First-principles data

| Crystal | Space group | System | Functional | Remark | Result | expt. |
|---|---|---|---|---|---|---|
| SnMgO2 | P4/nmm | - | LDA | - | ΔH_f -2.10 eV/atom | - |
| tetragonal GdC2 | - | - | r²SCAN | not the ground state | DOS within ~0.2 eV of E_F 0.277 states/eV per atom; ⟨v_F⟩ 8.364 10⁵ m/s; spin polarisation in the vicinity of the Fermi level -10.39 %; maximum site-projected spin moment 6.762 Bohr magnetons | - |
| GeSnS3Se | P3m1 | - | PET-OMAD-S+D3(BJ) (machine-learned potential) | - | volume 20.1 Å^3/atom | - |
| Y2AlCoO6 | P-6m2 | - | MACE-MPA-0 (machine-learned potential) | not the ground state | bulk modulus B 158 GPa | - |
| CrNbO4 | Cmcm | in the CrVO4 lattice | r²SCAN | - | maximum site-projected spin moment 2.822 Bohr magnetons | - |
| Be2Zn3Se2Te3 | R3m | - | r²SCAN | - | ΔH_f -0.61 eV/atom | - |
| CoRuNi2Si4 | Pm | - | GGA-PBE | - | crystal density 6.470 g cm⁻³; mean nearest-neighbour distance 2.320 Å; a-axis length 5.422 Å; length of lattice vector b 3.032 Å; c lattice constant 6.084 Å; cell angle beta (conventional cell) 90.06 ° | - |
| ordered Ge0.5Si0.5O2 | P21 | +3% axial strain in the [100] direction | PBE+D3(BJ) | - | volume 13.5 Å^3/atom | - |
| Zr3Co3GeSi2 | P-62m | - | GGA-PBE | - | DOS within ~0.2 eV of E_F 0.690 states/eV per atom; spin polarisation in the vicinity of the Fermi level 10.08 %; maximum site-projected spin moment 0.330 Bohr magnetons | - |
| MoS2 | - | 2D sheet, under an in-plane biaxial strain of +4.5% | PET-MAD-S 1.6 (machine-learned potential) | - | energy relative to the unstrained structure 56.65 meV per atom; average in-plane stress (tensile positive) 6.216 N/m | - |
| Sc2Sb2SeTe5 | Cm | - | PET-MAD-S 1.6 (machine-learned potential) | doubtful: it includes the strain energy of another functional's geometry | ΔH_f -0.66 eV/atom | - |
| NiAs-type AlAs | P63/mmc | - | GGA-PBEsol | - | DOS within ~0.2 eV of E_F 0.206 states/eV per atom; ⟨v_F⟩ 6.506 10⁵ m/s; modulus of rigidity (Hill average) 37.81 GPa; Young's modulus E in the Hill approximation 99.59 GPa; energy per atom referenced to the Pa-3 structure 47.24 meV per atom; polycrystalline Poisson's ratio ν (Hill average) 0.317 | AlAs (F-43m): shear modulus = 44 GPa, Young's modulus = 116 GPa; AlAs (zincblende, F-43m): Poisson's ratio = 0.26 |
| ordered MgBr1.5I0.5 | P3m1 | - | PBE+D3(BJ) | - | volume 28.1 Å^3/atom | - |
| rock-salt HfC | Fm-3m | +1% (001) biaxial strain, out-of-plane dimension fixed | r²SCAN | - | DOS within ~0.2 eV of E_F 0.130 states/eV per atom | - |
| PbSb2O6-type SrSb2O6 | - | -1% axial strain in the [0001] direction | PBE+D3(BJ) | - | volume 15.1 Å^3/atom | unstrained SrSb2O6 (P-31m): volume = 14.35 Å³/atom (294 K, diffraction) |
| FePtNi2 | R-3m | - | EAM (force field) | - | elastic stiffness coefficient c44 50.02 GPa; polycrystalline Poisson's ratio ν (Hill average) 0.355; polycrystalline P-wave velocity 4.251 km s⁻¹; aggregate shear-wave velocity V_S 2.013 km s⁻¹; θ_D from the mean sound velocity 294.9 K | - |
| zinc-blende SiC | - | under biaxial strain of +2.25% in the (110) plane | GGA-PBE | without LO-TO splitting | highest Γ-point phonon frequency 761 1/cm | unstrained SiC (3C (zinc blende), F-43m): highest zone-centre phonon = 797.5 cm⁻¹ (292 K, FTIR reflectance) |
| La2ScCr | Pmm2 | - | LDA | - | DOS within ~0.2 eV of E_F 1.330 states/eV per atom; spin polarisation in the vicinity of the Fermi level -16.46 %; maximum site-projected spin moment 2.866 Bohr magnetons | - |
| RhPtAl2 | P4/mmm | under biaxial strain of -2.25% in the (001) plane | GGA-PBEsol | - | volume 13.7 Å^3/atom | - |
| ordered CoGe0.5Si0.5 | P21 | +1.5% axial strain in the [100] direction | GGA-PBE | - | a-axis length 4.604 Å; length of lattice vector b 4.517 Å; c lattice constant 4.530 Å; crystal density 7.707 g cm⁻³; mean nearest-neighbour distance 2.346 Å; shortest Co–neighbor distance in the first coordination shell 2.324 Å | - |
| CuMn2BiTe4 | Cm | under biaxial strain of +3% in the (010) plane | GGA-PBE | - | a-axis length 15.55 Å; length of lattice vector b 4.374 Å; c lattice constant 8.051 Å; crystal density 5.482 g cm⁻³; mean nearest-neighbour distance 2.735 Å; shortest Bi–neighbor distance in the first coordination shell 3.028 Å | - |
| CdS | P63mc | in the CdSe lattice | GGA-PBEsol | - | softest optical mode frequency at q = 0 (negative if unstable) 50.35 1/cm | - |
| KBiTe2 | R-3m | +1.6% (0001) biaxial strain, out-of-plane dimension fixed | r²SCAN | - | static dielectric constant 41.1 | - |
| MgCdSe2 | P3m1 | - | GGA-PBE | - | theoretical minimum direct energy gap 1.308 eV | - |
| Cr6CdGe | Pm-3 | - | MACE-MPA-0 (machine-learned potential) | - | ΔH_f 0.25 eV/atom | - |
| Hf3C2 | P63/mmc | at 3 GPa | r²SCAN | - | volumetric change -1.918 % | - |
| HfZrGeSnO8 | I-4 | - | r²SCAN | - | theoretical minimum direct energy gap 4.011 eV | - |
| Mg3Cd5S7Se | P3m1 | - | GGA-PBEsol | - | electron effective mass m* 0.16 m₀ | - |
| AlNbAs2Br2 | P2/m | - | r2SCAN+D3(BJ) | - | DOS within ~0.2 eV of E_F 0.452 states/eV per atom | - |
| ordered Ge2.5Si0.5N4 | I-4 | under biaxial strain of +2% in the (001) plane | PET-OMAD-S (machine-learned potential) | - | volume 11.2 Å^3/atom | - |
| Ti5CN4 | I4/m | in the Hf5CN4 lattice | r²SCAN | - | theoretical energy gap 0.00 eV | - |
| Hf2Ta3C5 | R-3m | under biaxial strain of -1% in the (0001) plane | GGA-PBEsol | - | volume 11.2 Å^3/atom | - |